DFT results

- Ru3Ir5 (Amm2), neutral Ru-on-Ir antisite (site 3 of 3), 32-atom cell, Ir-rich: SCAN (remark: doubtful: it includes the strain energy of another functional's geometry) energy of formation -0.13 eV
- ZnTe, (101̄0)-oriented film, about 11 Å thick: PBEsol ionization potential 5.16 eV
- ordered MgBr₀.₅Cl₁.₅, two-dimensional crystal: rSCAN CBM depth below vacuum 2.68 eV
- TaNbCo4 (F-43m): PBEsol electronic density of states near the Fermi level (within about 0.4 eV) 1.453 states/eV per atom, spin polarization around the Fermi energy -5.21 %
- MgTiO₃ (No. 12), neutral Ti vacancy, 30-atom cell, from the pure elements: MACE-MPA-0 (machine-learned potential) energy of formation 12.35 eV
- ScNi2 (Fd-3m), Ca substituting for Sc, 1 in 8: r2SCAN substitution energy E_sub 1.33 eV
- TaZrCN (P4/mmm), (110) surface, 4.5 Å film: PBEsol mean NN distance 2.149 Å, vertical distance between the film's topmost and bottommost nuclei 2.349 Å, min. internuclear distance 2.140 Å
- ordered Sn₀.₂₅Si₀.₇₅O₂ (No. 65), neutral O vacancy (next to 3 Si), 24-atom cell: PBE computed widest band gap in the vicinity of the Fermi level 2.344 eV, computed energy gap between occupied and unoccupied states 2.344 eV
- defect chalcopyrite CdAl₂Se₄: HSE06@PBE computed widest band gap in the vicinity of the Fermi level 3.022 eV, computed energy gap between occupied and unoccupied states 3.022 eV; vs expt.: band gap = 3.08 eV (13 K, optical energy gap)
- Pt₂Al₃ (101̄0) surface (No. 164), 14.6 Å film: PBEsol surface energy σ 2.14 J/m2
- Hf₂P₂S (101̄1) surface (No. 164), 9.3 Å film: PBE WF 3.36 eV
- W₃Ru₃Al₂Si (No. 174): PET-OMat-S (machine-learned potential) incompressibility 215 GPa